First-principles data

1T-MnSe2 | r²SCAN | cell volume per atom: 22 Å^3/atom [observed: MnSe2 (Pa-3): volume = 22.02 Å³/atom (diffraction)]
SrGa2Br6 (strontium gallium bromide) [R3] | G₀W₀@r2SCAN (with r2SCAN's spin-orbit coupling added) | minimum vertical band gap from one-shot GW with spin-orbit coupling: 5.41 eV | calculated offset of the smallest direct gap above the band gap in G0W0 with SOC: 0.03 eV
W3Sb2O12 [R32] | r2SCAN+U+rVV10 | calculated density: 6.79 g cm⁻³ | energy above the convex hull of competing phases: 42 meV/atom
CsSc3O5 (cesium scandium oxide) [Cmcm] | r²SCAN | calculated VBM–CBM gap: 3.9 eV